Computed values

Q: What does SevenNet-0 (machine-learned potential) give for P substituting for N (site 4 of 5) in Hf8CN5 (P1) (1 in 10)?
A: The substitution energy E_sub is 2.22 eV.

Task: estimate the PBEsol result for a neutral Ba vacancy in BaCaLa2Rh (P4/mmm) (30-atom cell).
Answer: DOS near E_F (about ±0.4 eV) 1.116 states/eV per atom

Task: estimate the PBEsol result for a neutral molybdenum vacancy defect (site 1 of 2) in Hf1 Mo2 N2 Ti1 (Pm, no. 6) (24-atom simulation cell) (remark: doubtful: the average over energy may be far from the value at the Fermi level itself, and can even change the other way).
Answer: DOS near E_F (about ±0.4 eV) 0.502 states/eV per atom

Q: What does PBEsol+SOC give for Cu1 Mn1 Te2 (P-4m2, no. 115)?
A: The DOS near E_F (about ±0.4 eV) is 0.453 states/eV per atom, the maximum site-projected spin moment is 3.941 μ_B and the maximum absolute local orbital moment is 0.055 μ_B.

Task: estimate the r2SCAN+SOC result for As2 In5 N2 P1(11-20) surface (R3m, no. 160) (7.9-Å-thick slab) (remark: doubtful: it includes the strain energy of another functional's geometry).
Answer: surface energy γ 0.42 J m⁻²

Task: estimate the r2SCAN+rVV10 result for ordered GeS1.5Se0.5 (Cm, no. 8).
Answer: computed largest spacing between adjacent energy levels near the Fermi level 1.866 eV and computed occupied-unoccupied gap 1.866 eV

Task: estimate the r2SCAN-L result for a neutral selenium vacancy defect in Pt2 S2 Se1 Te1 (P2/m, no. 10) (24-atom simulation cell, with respect to the elemental phases) (remark: doubtful: it includes the strain energy of another functional's geometry).
Answer: E_form 1.66 eV

Q: What does HSE06 give for tetragonal barium yttrium tantalate(100) surface (11.8-Å-thick slab)?
A: The computed minimum vertical band gap is 4.966 eV.
When bulk Ba2YTaO6 (Fm-3m) is measured, the band gap is 4.6 eV (powder, diffuse reflectance).

Task: estimate the PBEsol result for the (10-10) surface of Sc4PdNi2Zn (R-3m) (6.5 Å film).
Answer: work function Φ 3.45 eV

Q: What does HSE06 give for F8 Mg1 Sr1 Zn2 (Cmmm, no. 65)?
A: The computed minimum vertical band gap is 7.291 eV.

Task: estimate the PET-OMat-S (machine-learned potential) result for iron substituting for cobalt (3-fold site) in B2 Co5 Si1 (Fmmm, no. 69) (1 of 20 replaced).
Answer: substitution energy E_sub 0.01 eV

Q: What does r2SCAN+rVV10 give for neutral antisite molybdenum on the tungsten sublattice in Mo1 Se8 Ta1 W2 (P-6m2, no. 187) (36-atom simulation cell)?
A: The avg. 1NN radial relaxation around the defect (+ outward, − inward) is 0.001 Å and the displacement d_max of the most displaced host atom is 0.005 Å.

Task: estimate the N12 result for the (10-10) surface of TaIrCo (P63/mmc) (7.3 Å film).
Answer: DOS near E_F (about ±0.2 eV) 0.706 states/eV per atom

Task: estimate the r2SCAN result for a neutral niobium vacancy defect (next to 3 Nb, 12 V and 1 Zr) in Nb3 V8 Zr1 (P3m1, no. 156) (36-atom simulation cell).
Answer: avg. 1NN radial relaxation around the defect (+ outward, − inward) 0.046 Å and displacement d_max of the most displaced host atom 0.100 Å

Task: estimate the r2SCAN result for Au1 Pd2 Rh1 Sc4(10-10) surface (R-3m, no. 166) (6.7-Å-thick slab).
Answer: surface energy γ 1.47 J m⁻²

Q: What does HSE06@PBE give for Be1 Hg1 Mg1 S3(11-20) surface (P3m1, no. 156) (5.8-Å-thick slab)?
A: The computed minimum vertical band gap is 3.095 eV.

Task: estimate the PBEsol+DMFT result for molybdenum substituting for zinc in zinc gallate (ZnGa2O4) (I4_1/amd, no. 141) (1 of 4 replaced).
Answer: largest long-lived d-shell local moment in the paramagnetic state 3.632 μ_B and instantaneous d-shell moment (maximum over sites) 3.717 μ_B

Q: What does MACE-MPA-0 (machine-learned potential) give for the (110) surface of CaIrO3 (Cmcm) (6.0 Å film)?
A: The surface energy γ is 1.36 J m⁻².

Task: estimate the r2SCAN result for a (010)-oriented surface of germanium oxide (GeO2) (Cc, no. 9) (4.5-Å-thick slab).
Answer: computed minimum vertical band gap 4.281 eV
In the lab, bulk GeO2 (rutile, P42/mnm) shows a band gap of 4.68 eV.

Task: estimate the HSE03 result for Au1 Hf2 Pd2(001) surface (Cmcm, no. 63) (9.7-Å-thick slab).
Answer: DOS near E_F (about ±0.2 eV) 0.526 states/eV per atom

Q: What does HSE03 give for a neutral aluminum vacancy defect (site 4 of 6) in Ag1 Al6 Cu2 Ni1 (Cm, no. 8) (30-atom simulation cell)?
A: The DOS near E_F (about ±0.4 eV) is 0.193 states/eV per atom.

Task: estimate the HSE06 result for ordered Ta1.5Nb1.5Pt(10-10) surface (R32, no. 155) (6.3-Å-thick slab).
Answer: DOS near E_F (about ±0.2 eV) 0.708 states/eV per atom

Q: What does MS0 give for Cl1 Cs2 I5 Nb1 (I4mm, no. 107)?
A: The DOS near E_F (about ±0.4 eV) is 0.675 states/eV per atom.

Task: estimate the r2SCAN result for a (001)-oriented surface of strontium mononitride (SrN) (C2/m, no. 12) (6.6-Å-thick slab).
Answer: surface energy γ 0.57 J m⁻²